First-principles data

Crystal & Symmetry & expt. & Theory & B$_0$ [GPa] \\
\hline
HfNiScSi$_2$ & C2/m, monoclinic & - & r2SCAN meta-GGA & 150 \\
YPd7Sb2 & I4/mmm & - & r2SCAN meta-GGA & 130 \\
AgBa$_3$O$_9$Sb$_2$ & P-3m1, trigonal & - & r2SCAN meta-GGA & 131 \\
AlPS$_4$ & I-4, tetragonal & - & r2SCAN meta-GGA & 27 \\
TiTaBi & P4/nmm & - & r2SCAN+rVV10 & 62 \\
Al$_4$Ca$_2$NiSn$_2$ & I4/mmm, tetragonal & - & r2SCAN meta-GGA & 64 \\
LaAg2Ga2 & I4/mmm & - & r2SCAN meta-GGA & 83 \\
C12H12AgN3O3S & P-1 & - & r2SCAN+rVV10 & 14 \\
O$_4$Os & I-42m, tetragonal & - & r2SCAN+rVV10 & 16 \\
B$_4$In$_5$Ir$_9$ & P-62m, hexagonal & - & r2SCAN meta-GGA & 196 \\
AuCuSr$_2$ & P2$_1$/m, monoclinic & - & r2SCAN meta-GGA & 36 \\
Al$_5$Lu$_3$O$_{12}$ & Ia-3d, cubic & bulk modulus 189 GPa (single crystal, from single-crystal elastic constants) & r2SCAN meta-GGA & 194 \\
MgNi$_2$O$_6$Te & P2$_1$/c, monoclinic & - & r2SCAN+U & 146 \\
La3Ag2Si4 & C2/m & - & r2SCAN meta-GGA & 85 \\
O$_{12}$Pr$_3$Sb$_5$ & I-43m, cubic & - & r2SCAN meta-GGA & 62 \\
Cl$_6$IrLi$_2$ & R-3, rhombohedral & - & r2SCAN+rVV10 & 20 \\
BiCLa$_3$ & Pm-3m, cubic & - & r2SCAN+rVV10 & 67 \\
GaMnPt$_2$ & I4/mmm, tetragonal & - & r2SCAN meta-GGA & 191 \\
Sb$_2$Se$_3$ & P2$_1$/c, monoclinic & Sb2Se3 (Pnma): bulk modulus 30 GPa (powder, pressure-volume equation of state) & r2SCAN+rVV10 & 20 \\
MgSn$_4$V & I4/mcm, tetragonal & - & r2SCAN meta-GGA & 63 \\
Au$_6$CuPt & P4/mmm, tetragonal & - & r2SCAN meta-GGA & 167 \\
AgO$_4$PdRh & Imma, orthorhombic & - & r2SCAN meta-GGA & 165 \\
NiZn$_2$ & Cmcm, orthorhombic & - & r2SCAN meta-GGA & 144 \\
Ca3SbN & Pm-3m & - & r2SCAN meta-GGA & 63 \\
CrN$_2$ & P-6m2, hexagonal & CrN2 (P63/mmc): bulk modulus 286 GPa (in situ high-pressure X-ray diffraction) & r2SCAN meta-GGA & 347 \\
Er$_3$CoSi$_3$ & C2/m & - & r2SCAN meta-GGA & 104 \\
AlBa$_3$Ge$_2$In & Imm2, orthorhombic & - & r2SCAN meta-GGA & 35 \\
Cu$_4$Sr$_3$Zn$_2$ & C2/m, monoclinic & - & r2SCAN meta-GGA & 47 \\
C$_2$H$_8$Li$_2$N$_{10}$O$_3$ & P-1, triclinic & - & r2SCAN+rVV10 & 31 \\
AlCaGaIr & C2/m, monoclinic & - & r2SCAN meta-GGA & 63 \\
In$_3$Sc$_5$Sr & P6$_3$/mcm, hexagonal & - & r2SCAN meta-GGA & 58 \\
Al$_8$CoY$_2$ & P4/mmm, tetragonal & - & r2SCAN meta-GGA & 93 \\